First-principles data

r²SCAN predicts that BeCu in Cmcm has a magnetization M of 0.00 μ_B/atom. r²SCAN, of the electrons alone, at long wavelengths gives InSbSe3 in R3m a refr. index of 3.596 and a Δn of 0.999. r²SCAN predicts that paraelectric NbLiO3 has an atomic volume of 10.6 A^3/atom. In the lab, NbLiO3 (R-3c) shows a volume of 10.29 Å³/atom (diffraction). r²SCAN predicts that Sc4O7H3F in Pm has a theoretical density of 2.86 g/cm^3, a signed distance to the hull of all other phases (positive above) of 31 meV per atom and a cohesive energy (E_coh) of 5.96 eV per atom.